First-principles data

Within r2SCAN meta-GGA, trigonal Ga2AlN2As (P3m1, no. 156) is found to have a lowest optical phonon at the zone centre (negative if imaginary) of 78.07 cm⁻¹.
In experiments on YSF (P63/mmc), the volume is 19.88 Å³/atom (diffraction). Within PET-OMat-S (machine-learned potential), alpha-YSF (P4/nmm, no. 129) is found to have a volume of 16.4 Å³/atom.
trigonal ZrPt2Se6 (P-3m1, no. 164) (at 8 GPa) was studied in GFN1-xTB (tight binding) (remark: without LO-TO splitting), where its top optical phonon equals 251 cm-1.
rhombohedral Mg2Zn3S4Te (R3m, no. 160) (biaxial ε_∥ = +1.5%, (0001) plane) was studied in HSE06 hybrid DFT, where its calculated smallest direct gap equals 1.232 eV, its energy relative to the unstrained cell equals 3.631 meV/atom and its mean in-plane stress, positive in tension equals 1.661 GPa.
Within r2SCAN meta-GGA, Ti4AlAsN2 (P-6m2) is found to have a lattice constant a of 3.083 Å, a lattice constant c of 12.63 Å, a density of 5.133 g/cm³ and a mean distance to the nearest neighbour of 2.253 Å.
Within HSE06 hybrid DFT, K2TiRuO6 (Fm-3m) is found to have a volume of 11.5 Å³/atom.
Within r2SCAN+SOC, monoclinic Cu2Ga2SeTe3 (C2, no. 5) is found to have a hole mass (harmonic mean over directions) of 0.156 m_e.
Within DD-r2SCANH, hexagonal Fr6Se2IBr (P-6m2, no. 187) is found to have a calculated smallest direct gap of 3.298 eV.
Within DFT (PBEsol), SrMg2Ti2O7 (Imm2) is found to have a calculated band gap of 2.21 eV.
cubic RhRu (Pm-3m, no. 221) (in the unit cell of RhAl) was studied in optB88-vdW, where its density of states within about 0.2 eV of the Fermi level equals 2.182 states/eV per atom and its mean Fermi velocity equals 2.986 10⁵ m/s.
monoclinic Sr6SeSTe4 (C2/m, no. 12) was studied in optB86b-vdW (remark: doubtful: it includes the strain energy of another functional's geometry), where its energy of formation equals -1.93 eV/atom.
tetragonal HgCd4Se5 (I-4, no. 82) was studied in HSE06 hybrid DFT, where its volume equals 29.1 Å³/atom.
Within r2SCAN meta-GGA, spinel ZnGa2O4 (-1.5% strain along [111], no Poisson relaxation) is found to have an energy relative to the unstrained cell of 2.619 meV/atom and a uniaxial stress, positive in tension of -5.462 GPa.
Within HSE06 hybrid DFT, MoPdGa (P-6m2) is found to have a calculated band gap of 0.00 eV.
orthorhombic HfZr2GeO8 (Cmm2, no. 35) was studied in DFT (PBEsol) (remark: without LO-TO splitting), where its top optical phonon equals 783 cm-1.
Within DFT (PBEsol), zinc-blende CdSe (F-43m) (-3% uniaxial strain along [111]) is found to have an energy relative to the unstrained cell of 4.622 meV/atom and a uniaxial stress, positive in tension of -1.682 GPa.
tetragonal BeAg2GeTe4 (I-42m, no. 121) was studied in MACE-MPA-0 (machine-learned potential), where its energy of formation equals -0.15 eV/atom.
cubic Co2CuAl (Fm-3m, no. 225) (in the unit cell of Rh2CuAl) was studied in HSEsol, where its density of states within about 0.2 eV of the Fermi level equals 0.328 states/eV per atom, its spin polarisation near the Fermi level equals -27.82 % and its largest spin moment on one atom equals 1.840 μB.
damiaoite (PtIn2) was studied in PET-OMAD-S (machine-learned potential), where its shear modulus (Hill average) equals 26.67 GPa, its Young's modulus (Hill average) equals 73.39 GPa, its elastic constant C11 equals 131.5 GPa, its elastic constant C12 equals 82.11 GPa, its elastic constant C44 equals 28.08 GPa and its highest zone-centre vibration of the computed cell equals 164.4 cm⁻¹.
Within HSE06 hybrid DFT, tetragonal Pd3CuIn2 (P4/mmm, no. 123) is found to have a bulk modulus of 133 GPa.
Within PBEsol+D3(BJ), antiperovskite Cu3ZnN (remark: doubtful: it includes the strain energy of another functional's geometry) is found to have an energy of formation of 0.31 eV/atom.
tetragonal HfCo2Cu (P4/mmm, no. 123) was studied in BLYP, where its density of states within about 0.2 eV of the Fermi level equals 0.948 states/eV per atom, its mean Fermi velocity equals 1.900 10⁵ m/s, its spin polarisation near the Fermi level equals -79.06 % and its largest spin moment on one atom equals 0.447 μB.
tetragonal KNaLiVS4 (I-4, no. 82) was studied in WC, where its volume equals 23.6 Å³/atom.
tetragonal BaAgGa3 (I4mm, no. 107) was studied in PET-OMAD-S (machine-learned potential), where its lowest optical phonon at the zone centre (negative if imaginary) equals 63.41 cm⁻¹.
monoclinic Mg4TaVAs6 (Cm, no. 8) was studied in DFT (PBEsol), where its volume equals 25.4 Å³/atom.
Within DFT (PBEsol), tetragonal Ba4SbTe2Cl (I4/mmm, no. 139) is found to have a bulk modulus of 29 GPa.
tetragonal La2GaNiB2N2 (P-4m2, no. 115) was studied in MS0, where its volume equals 13.5 Å³/atom.
Within r2SCAN+D3(BJ), monoclinic N2S3O2 (C2/c, no. 15) (at 6 GPa) is found to have a lowest optical phonon at the zone centre (negative if imaginary) of 57.73 cm⁻¹.
Within HSE06 hybrid DFT, cubic Mg6NPBi2 (Fm-3m, no. 225) is found to have an energy of formation of -0.54 eV/atom.
Within r2SCAN+SOC, HfZrIn (P4/nmm) is found to have a density of states within about 0.2 eV of the Fermi level of 0.834 states/eV per atom.
Within DFT (PBEsol), tetragonal AgHg2InS4 (I-42m, no. 121) is found to have an elastic constant C44 of 23.49 GPa, a Poisson's ratio (Hill average) of 0.381, a longitudinal speed of sound in a polycrystal of 3.616 km/s, a transverse speed of sound in a polycrystal of 1.584 km/s and an elastic Debye temperature of 183.1 K.
Within r2SCAN meta-GGA, orthorhombic GeSi2 (Imma, no. 74) (-1% strain applied along the [010] axis) is found to have a volume of 20.8 Å³/atom.